Computed values

Formula; Symmetry; System; observed; Functional; Remark; Result
zinc-blende tin carbide; -; -; -; PBE0; doubtful: the pseudopotential, basis or grid may have caused an error; theoretical VBM–CBM gap 2.7 eV
YGe2InTe5; P3m1, trigonal; -; -; HSE06@PBE; -; theoretical minimum direct band gap 1.140 eV
HfMoN2; P-3m1, trigonal; -; -; r²SCAN+rVV10; doubtful; average vF 3.613 10⁵ m/s
GaC6; P6/mmm, hexagonal; -; -; DFT (PBE); -; "density ρ 2.322 g/cc; average nearest-neighbor distance ⟨dNN⟩ 1.722 angstrom; lattice parameter a 4.270 angstrom; unit-cell edge length c 6.421 angstrom; mean bond length between the Ga site and its 30 nearest neighbours 3.975 angstrom"
ScTaB2; Pmn2_1, orthorhombic; -; -; DFT (PBEsol); -; "lattice parameter a 3.135 angstrom; cell parameter along the b axis 6.431 angstrom; unit-cell edge length c 4.703 angstrom; density ρ 8.668 g/cc; average nearest-neighbor distance ⟨dNN⟩ 2.140 angstrom; min. Ta–1NN distance 2.380 angstrom"
HfTi3AlN3; P-3m1, trigonal; +3.6% uniaxial strain along [0001]; -; PET-OMat-S (machine-learned potential); -; "elastic strain energy 12.14 meV atom⁻¹; uniaxial stress (+ tensile, − compressive) 9.020 GPa"
MgYAuCd; F-43m, cubic; on the lattice of MgYAuIn; -; DFT (PBE); -; "average nearest-neighbor distance ⟨dNN⟩ 3.077 angstrom; mean bond length between the Cd site and its 8 nearest neighbours 3.077 angstrom"
Cs2TlPb3I9; P-3m1; -; -; PET-OMAD-S (machine-learned potential); -; minimum optical phonon frequency ω_min at the Γ point (imaginary modes negative) -36.82 1/cm
KI; -; sheet; -; DFT-LDA; -; minimum optical phonon frequency ω_min at the Γ point (imaginary modes negative) 24.99 1/cm
ζ-FeZn13; -; -; a = 10.862, b = 7.608, c = 5.061 Å (X-ray diffraction, on the paper's own axes), density = 7.18 g/cm³ (monoclinic); DFT (PBEsol); -; "lattice parameter a 10.57 angstrom; cell parameter along the b axis 7.411 angstrom; unit-cell edge length c 5.011 angstrom; density ρ 7.808 g/cc; average nearest-neighbor distance ⟨dNN⟩ 2.527 angstrom; lattice angle β of the conventional cell 101.1 deg"
KLiHI; P4mm, tetragonal; -; -; GW (G0W0 from PBE); -; theoretical VBM–CBM gap 5.7 eV
ZrW2Mo; P2/m; +1.5% shear strain between [001] and [010]; -; PET-OMat-S (machine-learned potential); -; "elastic strain energy 0.766 meV atom⁻¹; shear stress 0.977 GPa"
WMoS3Se; -; free-standing 2D crystal, +1.6% uniaxial strain in its plane, at right angles to a shortest lattice vector; -; PBE0@PBE; -; theoretical VBM–CBM gap 2.8 eV
Cd5ZnO6; P-3m1, trigonal; -; -; DFT-LDA; -; ΔHf -1.2 eV atom⁻¹
LaYSc2O6; P4/mmm, tetragonal; -; -; DFT (PBEsol); -; "lattice parameter a 4.002 angstrom; unit-cell edge length c 8.000 angstrom; density ρ 5.362 g/cc; average nearest-neighbor distance ⟨dNN⟩ 2.158 angstrom"
Mg2VAs2O9; I4cm, tetragonal; -; -; DFT (r2SCAN); -; max. atomic spin moment ms 1.080 Bohr magnetons